Computed values

In experiments on InS (Pnnm), the smallest direct gap is 2.44 eV (single crystal, 300 K, optical measurements). In experiments on InS (orthorhombic, Pnnm), the band gap is 1.9 eV.
Q: What does HSE06 give for indium monosulfide (I4/mcm)?
A: The calculated least direct gap is 0.69 eV and the calculated band gap with spin-orbit coupling is 0.67 eV.

Q: What does HSE06 give for Cu₉Cd₃SnSb₃Se₁₂S (R3)?
A: The calculated least direct gap is 1.90 eV, the density is 5.78 g/cm³ and the energy above competing phases is 11 meV/atom.